Calculated properties

PET-MAD-S 1.6 (machine-learned potential) gives HfTiCN (space group I41md) a formation energy of -1.6 eV/atom.
DFT-PBEsol predicts that Zn2FeZr3 (space group P4/mmm, no. 123) has a transverse speed of sound in a polycrystal of 2.169 km/s and an elastic Debye temperature of 283.0 K.
PET-MAD-S 1.6 (machine-learned potential) gives Cd4MgSe5 (space group R3m, no. 160) a volume of 28 Å³/atom.
DFT-PBEsol predicts that Mo3VN4 (space group P-6m2, no. 187) (+1.2% shear strain between [0001] and [1-100]) has a phonon-limited resistivity at 300 K of 18 μΩ cm.
DFT-PBEsol gives MgCaBa (space group P4/nmm, no. 129) a density of states within about 0.2 eV of the Fermi level of 1.050 states/eV per atom, a shear modulus (Hill average) of 10.02 GPa, a Young's modulus (Hill average) of 24.90 GPa, an elastic constant C11 of 23.32 GPa, an elastic constant C12 of 11.03 GPa and an elastic constant C13 of 13.36 GPa.
DFT-r2SCAN gives Ge3Sn6C (space group R3m, no. 160) (at 6 GPa) a volume of 25 Å³/atom.
DFT-PBEsol predicts that Mg3Cd3Se2Te4 (space group P3m1) (remark: without LO-TO splitting) has a highest zone-center phonon frequency of 298 cm-1.
DFT-r2SCAN gives SnIn (space group P4/mmm, no. 123) (-1% uniaxial strain along [100]) (remark: doubtful: the k-mesh, or the interpolation on it, may be too coarse) an energy relative to the unstrained cell of 0.691 meV/atom and a uniaxial stress, positive in tension of -0.791 GPa.
DFT-r2SCAN predicts that NbP (space group Cmcm, no. 63) has a formation energy of -0.8 eV/atom.
DFT-PBEsol gives Ni5Fe (space group P-6m2, no. 187) a net magnetic moment of 0.9 μB/atom.
DFT-PBEsol gives ScZn2GaAl (space group Imm2) a density of states within about 0.2 eV of the Fermi level of 0.245 states/eV per atom.
DFT (LDA) predicts that D022 Al3Ta has a lowest optical phonon at the zone centre (negative if imaginary) of 162.0 cm⁻¹.
DFT-r2SCAN predicts that GaAgHf (space group P-6m2, no. 187) has a formation energy of -0.3 eV/atom.
PBEsol+SOC predicts that LaNi4Ag (space group F-43m) has a density of states within about 0.2 eV of the Fermi level of 1.083 states/eV per atom.
DFT-r2SCAN predicts that In5AlP4Sb2 (space group P3m1) (+1.5% uniaxial strain along [1-100], other dimensions held) (remark: without LO-TO splitting) has a highest zone-center phonon frequency of 424 cm-1.
DFT-PBEsol gives Sc3C2 (space group R-3c, no. 167) a bulk modulus of 133 GPa.
DFT-r2SCAN gives NiFeO3 (space group R-3, no. 148) a formation energy of -1.3 eV/atom.
DFT-PBEsol predicts that CdHg2ZnS4 (space group Cm) has a hole mass (harmonic mean over directions) of 0.133 m_e, a shear modulus (Hill average) of 19.61 GPa, a Young's modulus (Hill average) of 53.39 GPa, a highest zone-centre vibration of the computed cell of 311.2 cm⁻¹, a Poisson's ratio (Hill average) of 0.361 and a longitudinal speed of sound in a polycrystal of 3.801 km/s.
BLYP gives Ti2TaVMn (space group Fmm2) a density of states within about 0.4 eV of the Fermi level of 1.518 states/eV per atom and a largest spin moment on one atom of 0.000 μB.
DFT (LDA) predicts that AlN (space group F-43m) has a volume of 10 Å³/atom. As measured, AlN (P63mc) has a volume of 10.43 Å³/atom (diffraction).
DFT-PBEsol predicts that Al3Ru4Ge (space group Im-3m, no. 229) has a formation energy of -0.6 eV/atom.
HSEsol predicts that NiLaO2 (space group P4/mmm, no. 123) (remark: doubtful; without LO-TO splitting) has a highest zone-center phonon frequency of 573 cm-1.
PET-OMat-S (machine-learned potential) gives Ni2MoMgC (space group P4/mmm, no. 123) a formation energy of 0.0 eV/atom.
DFT-r2SCAN predicts that NiPdGe (space group P4/nmm, no. 129) (+1.5% biaxial strain in the (110) plane, other dimensions held) (remark: without LO-TO splitting) has a highest zone-center phonon frequency of 281 cm-1.